First-principles data

Compound & Symmetry & Case & experiment & Functional & Remark & Result \\
\hline
orthorhombic CaRhIn2 & Cmcm & - & - & SevenNet-l3i5 (machine-learned potential) & without LO-TO splitting & highest-frequency Γ mode without LO–TO splitting 164 cm⁻¹ \\
monoclinic S & P21/c & - & a = 9.68, b = 7.641, c = 9.409 Å (163 K, X-ray structure analysis, on the paper's own axes), density = 2 g/cm³ (monoclinic β) & r2SCAN+D3(BJ) & - & cell length a 9.700 Å; length of lattice vector b 7.680 Å; mass density 2.189 g/cm3; average nearest-neighbour interatomic distance 2.002 Å; ∠(a, c) of the conventional cell 102.4 degrees; smallest first-neighbour distance of sulfur 1.974 Å \\
ScGeNO2 & Imma & - & - & MACE-MPA-0 (machine-learned potential) & without LO-TO splitting & highest-frequency Γ mode without LO–TO splitting 707 cm⁻¹ \\
tetragonal CrFe5Al2 & I4/mmm & uniaxial strain ε = -1.2% along [001] & - & r2SCAN & doubtful: it relaxed to a cell whose proportions differ from the given one's by over 8% & net spin moment 1.52 μB per atom \\
HfTiPtS6 & P3m1 & - & - & r2SCAN+D3(BJ) & doubtful & hole effective mass mh* harmonically averaged over directions 1.028 mₑ \\
monoclinic In2Ge2O7 & C2/m & P = 9 GPa & - & MACE-MPA-0+D3(BJ) (machine-learned potential) & - & compression modulus 162 GPa \\
trigonal LaCuSeSO8 & P3m1 & - & - & SevenNet-l3i5 (machine-learned potential) & - & min. optical phonon freq. at Γ (imag. as negative) -84.66 cm⁻¹ \\
monoclinic Li2CrBr4 & C2/m & (010) plane strained biaxially by +1.6% & - & r2SCAN & - & largest local spin magnetic moment μ_spin 3.787 Bohr magnetons; elastic strain energy 1.260 meV per atom; mean biaxial stress (tension positive) 0.570 GPa \\
purple plague (AuAl2) & Fm-3m & - & - & TM & - & DOS near EF (about ±0.2 eV) 0.304 states/eV per atom; average vF 10.90 10⁵ m/s \\
RbCuInF6 & P312 & - & - & r2SCAN & - & net spin moment 0.11 μB per atom \\
KNiO6I & P312 & +2.4% uniaxial strain along [0001], other dimensions held & - & RS-DDH & - & calculated electronic band gap 3.60 eV \\
tetragonal AuCuBi2O2S2 & P-4m2 & - & - & LDA & - & ΔEf -0.74 eV atom⁻¹ \\